Computed values

Task: estimate the DFT-r2SCAN result for B$_7$P$_2$As$_3$Sb$_2$ in R3m (+2.4% (11$\bar{2}$0) biaxial strain).
Answer: lowest optical phonon frequency at Γ (imaginary shown as negative) 65.06 1/cm

Task: estimate the OFR2 result for AlGeSi$_6$ in R3 (keeping the SnGeSi$_6$ lattice).
Answer: calculated energy band gap 0.00 eV

Q: What does MS1 give for wurtzite SiGe (-1.2% (0001) biaxial strain)?
A: The strain-induced change in total energy is 4.737 meV per atom and the half-trace of the in-plane stress tensor (compression negative) is -2.956 GPa.

Task: estimate the MACE-MPA-0 (machine-learned potential) result for ScZn$_2$SbO$_6$ in R3.
Answer: elastic constant C$_{44}$ 67.29 GPa, ν$_{VRH}$ 0.302, longitudinal sound velocity v$_l$ (polycrystalline) 6.699 km/s, v$_t$ (polycrystal) 3.566 km/s and Debye temperature from elastic constants 525.5 K

Task: estimate the DFT-PBEsol result for Zr$_3$GaC in Pm$\bar{3}$m.
Answer: DOS within ~0.2 eV of E$_F$ 0.463 states/eV per atom, G$_H$ 82.39 GPa, VRH Young's modulus 208.1 GPa, elastic constant C$_{11}$ 302.8 GPa, elastic constant C$_{12}$ 67.79 GPa and elastic constant C$_{44}$ 64.75 GPa

Task: estimate the DFT-PBEsol result for ferroselite (FeSe$_2$) (+3% (010) biaxial strain).
Answer: lowest optical phonon frequency at Γ (imaginary shown as negative) 143.9 1/cm, Tr(κ$_L$)/3 at 300 K 19.68 W/(m K) and average κ$_L$ at 300 K (isotopically pure) 22.79 W/(m K)
Experiment gives unstrained FeSe2 (Pnnm) a thermal conductivity of 7.96 W/(m K) (polycrystal, 99.7% dense, 300 K, less the electrons' part, laser flash).

Task: estimate the rVV10 result for TiVI6 in P-31m (remark: not the ground state).
Answer: magnetic moment 0.35 μB/atom

Q: What does optB88-vdW give for La$_2$CuSi in Pmmm?
A: The atomic volume is 24.9 Å³/atom.

Q: What does DFT (LDA) give for TlInSeCl6 in I-4?
A: The calculated energy band gap is 1.64 eV.

Task: estimate the LC-ωPBE result for Be$_3$Hg$_2$ZnSe$_6$ in P3m1.
Answer: calculated E$_g$^dir 5.641 eV

Task: estimate the DFT-HSE06 result for Ta2CrCo in Fm-3m.
Answer: lowest optical phonon frequency at Γ (imaginary shown as negative) 153.7 1/cm

Q: What does r²SCAN+SOC give for MgZn$_2$WAs$_4$ in I$\bar{4}$2m?
A: The atomic volume is 23.8 Å³/atom.

Task: estimate the HSEsol+SOC result for La2GaSi2Ge in P-6m2.
Answer: DOS within ~0.2 eV of E$_F$ 0.533 states/eV per atom

Task: estimate the optB86b-vdW result for Ga$_2$Al$_2$Te$_3$S$_3$ in Cm.
Answer: atomic volume 24.3 Å³/atom

Q: What does PET-OMat-S (machine-learned potential) give for MgBeZn2S4 in P3m1 (remark: without LO-TO splitting)?
A: The highest-frequency Γ mode without LO–TO splitting is 571 1/cm.

Q: What does DFT-PBEsol give for Ba$_3$V$_2$O$_8$ in R$\bar{3}$m (-1% (0001) biaxial strain)?
A: The strain-induced change in total energy is 1.231 meV per atom and the half-trace of the in-plane stress tensor (compression negative) is -1.290 GPa.